Computed values

Calculations on θ-Al2Cu (at 1.5 GPa) with PBEsol yield a N(E) within ~0.2 eV of EF of 0.335 states/eV per atom, a G_VRH of 45.14 GPa, an E_Hill of 119.8 GPa, a stiffness matrix element C11 of 190.8 GPa, a stiffness matrix element C12 of 83.81 GPa and a stiffness matrix element C13 of 70.88 GPa. As measured, Al2Cu (I4/mcm) at ambient pressure has a shear modulus of 41.4 GPa (4.2 K, ultrasonic pulse-echo) and a Young's modulus of 110 GPa.
Calculations on Na2Se (space group Fm-3m) (on the lattice of Na2S) with r2SCAN yield an average electron effective mass of 0.26 m0.
Calculations on wurtzite boron nitride with PBEsol on HSE06 bands + spin-orbit coupling yield a spherically averaged electron mobility μn (300 K) of 2480 cm² V⁻¹ s⁻¹, an ab-plane electron mobility μe at T = 300 K of 2273 cm² V⁻¹ s⁻¹, a c-axis electron mobility at 300 K of 2894 cm² V⁻¹ s⁻¹, a directionally averaged hole mobility at 300 K of 491.8 cm² V⁻¹ s⁻¹, a basal-plane hole mobility at 300 K of 554.7 cm² V⁻¹ s⁻¹ and an out-of-plane (c-axis) hole mobility at 300 K of 366.0 cm² V⁻¹ s⁻¹. In experiments on BN (cubic, F-43m), the electron mobility is 200 cm²/(V s) (300 K), the hole mobility is 500 cm²/(V s) (300 K, p-type, acceptor concentration 5e18 cm-3) and the hole mobility is 500 cm²/(V s) (300 K). In experiments on BN (zincblende, F-43m), the electron mobility is 200 cm²/(V s) (n-type, highest achieved, donor density 6e16 cm-3).
Calculations on L12 scandium trialuminide (-3% biaxial strain in the (110) plane) with PET-OMAD-S (machine-learned potential) yield an energy difference ΔE with respect to the unstrained lattice of 19.52 meV/atom and a mean in-plane stress (negative in compression) of -6.521 GPa.
With PBEsol, we obtain for rock-salt zirconium(III) nitride (remark: doubtful) a λep of 0.694. Measurements on it find an electron–phonon coupling constant of 0.627 (by McMillan's formula from the critical temperature).
With GFN1-xTB (tight binding), we obtain for zinc-blende AlP (space group F-43m) (+2.4% uniaxial strain along [001], other dimensions held) an energy difference ΔE with respect to the unstrained lattice of 3.835 meV/atom and an applied uniaxial stress (σ > 0 for tension) of 2.353 GPa.
Calculations on cubic strontium dichloride with PBEsol yield a minimum optical phonon frequency ω_min at the Γ point (imaginary modes negative) of 143.9 cm-1, a lattice thermal conductivity (κxx + κyy + κzz)/3 at 300 K of 2.902 W/(m K) and a mean κ_lat of the monoisotopic crystal at T = 300 K of 2.925 W/(m K). In experiments on it, the thermal conductivity is 2.11 W/(m K) (ceramic, 300 K, hot-pressed, impure, corrected for 3 vol% TiO2 opacifier).
Calculations on AgCuSn (space group F-43m) with PBEsol yield an elastic Debye temperature θD of 209.8 K.
With r2SCAN, we obtain for HfWMoC3 (space group P3m1) a N(E) within ~0.2 eV of EF of 0.462 states/eV per atom.
Calculations on β-carborundum (-1% uniaxial strain along [110]) with HSE06 yield a calculated bandgap energy of 2.15 eV. Experiment gives unstrained SiC (3C, F-43m) a band gap of 2.3 eV (indirect).
With PBEsol, we obtain for zinc monoselenide (ZnSe) (+1.5% biaxial strain in the (001) plane) a harmonic average of the effective mass of holes over crystal directions of 0.207 m0, an energy difference ΔE with respect to the unstrained lattice of 2.254 meV/atom and a mean in-plane stress (negative in compression) of 1.126 GPa. Measurements on unstrained ZnSe (F-43m) find a hole mass of 0.6 m_e (density-of-states).
With PBEsol, we obtain for alpha-quartz silicon(IV) oxide (space group P3121) (+3.6% uniaxial strain along [0001], other dimensions held) an energy difference ΔE with respect to the unstrained lattice of 3.922 meV/atom and an applied uniaxial stress (σ > 0 for tension) of 3.086 GPa.